HfCr2 [P63/mmc], gap: HSE06, wavelength: 365, period: 100, width: 30, height: 150 / Meep, on r2SCAN / extinction ratio of the wire-grid polariser at a wavelength of 365 nm: 35.3 dB / transmittance of the wire-grid polariser at a wavelength of 365 nm: 68 %
YFe2Al10 [Cmcm], (100) surface / r2SCAN meta-GGA / E_surf: 1.27 J m-2
NaLuS2 [R-3m] / HSE06 hybrid DFT / net magnetic moment μ: 0.00 μB/atom
LiLa2RuO6 [P21/c] / PBEsol, on the structure from r2SCAN / PBEsol high-frequency dielectric constant: 7.55
C49 titanium disilicide / r2SCAN meta-GGA / shear modulus of elasticity: 115 GPa / Young's modulus E: 270 GPa [expt.: TiSi2 (C49, Cmcm): Young's modulus = 142 GPa (film, wafer curvature); TiSi2 (Fddd): shear modulus = 116.9 GPa (single crystal, Hill average of Nakamura's measured elastic constants)]
KPd2Pb2 [C2/m] / r2SCAN meta-GGA / enthalpy of formation: -0.32 eV atom⁻¹
Rb2BaO2 [P-3m1] / HSE06 hybrid DFT / calculated energy band gap: 2.41 eV
Gd3CuO6 [P-1] / harmonic phonons (r2SCAN+U, with PBEsol's Born charges) / softest zone-centre optic mode frequency (r²SCAN+U, negative when imaginary): 73 1/cm / highest zone-centre mode frequency from r²SCAN+U, neglecting LO–TO splitting: 629 1/cm / lowest phonon frequency at cell-doubling wave vectors (r2SCAN+U, negative if imaginary): -34 1/cm / r2SCAN+U most negative phonon frequency (0 if no imaginary modes): -34 1/cm / maximum phonon frequency ω_max calculated with r²SCAN+U: 648 1/cm
delta′-strontium metasilicate / r2SCAN meta-GGA / aa component of the lattice thermal conductivity tensor at 300 K (BTE with r2SCAN force constants): 2.31 W/(m K) / b-axis κl at T = 300 K obtained by solving the BTE with the r²SCAN functional: 2.21 W/(m K) / lattice thermal conductivity κL in the c direction at 300 K from the phonon BTE with the r2SCAN functional: 2.22 W/(m K) / cutoff MFP giving half of the total lattice thermal conductivity at 300 K by the BTE with the r2SCAN meta-GGA: 24.2 nm / isotope-pure κph at T = 300 K, averaged over directions (BTE, r2SCAN): 2.17 W/(m K) / 4ph scattering rate Γ_4ph normalised by the total rate for heat-carrying modes at 300 K (BTE with r2SCAN force constants): 13.0 %
triclinic LaVN3 [P1] / phonons at Γ and the response to a field (r2SCAN) / DC dielectric constant specified in the AMSET settings: 27.2 / effective polar optical phonon energy: 53 meV
monoclinic indium tantalate, gap: HSE06, wavelength: 589, thickness: 500 / r2SCAN with independent particles and HSE06's gap, where absorption reaches 1 per μm (remark: by direct transitions alone, 0.21 eV above the indirect gap) / threshold energy hν for an absorption coefficient of 1 per micron: 5.52 eV
rhombohedral Ta2W2O11 [R-3m] / r2SCAN+D4 / enthalpy of formation: -2.67 eV atom⁻¹
monoclinic lithium metagermanate [C2/c], temperature: 300 / r2SCAN meta-GGA / LTC in the direction of easiest heat flow at 300 K from the phonon Boltzmann equation at the r2SCAN level: 7.69 W/(m K) / isotope-pure κph at T = 300 K, averaged over directions (BTE, r2SCAN): 6.48 W/(m K) / 4ph scattering rate Γ_4ph normalised by the total rate for heat-carrying modes at 300 K (BTE with r2SCAN force constants): 15.6 % / cutoff MFP giving half of the total lattice thermal conductivity at 300 K by the BTE with the r2SCAN meta-GGA: 22.9 nm / aa component of the lattice thermal conductivity tensor at 300 K (BTE with r2SCAN force constants): 7.01 W/(m K) / b-axis κl at T = 300 K obtained by solving the BTE with the r²SCAN functional: 7.69 W/(m K)
Zr3Bi2Sb [Cmcm] / r2SCAN+rVV10, for the best-conducting or the mean polarisation (remark: above a zero of ε1 at 0.32 eV that is too damped to count) / energy of the first plasmon for the polarisation of highest conductivity or averaged over polarisations: 16.77 eV
cubic Sc3CBi [Pm-3m] / the bands' velocities (r2SCAN, with PBEsol's spin-orbit correction) / plasma frequency ωp (r²SCAN, with any spin-orbit correction): 3.99 eV
orthorhombic BaAg [Pnma] / r2SCAN+rVV10, from the Fermi surface / mean intraband plasma frequency: 2.52 eV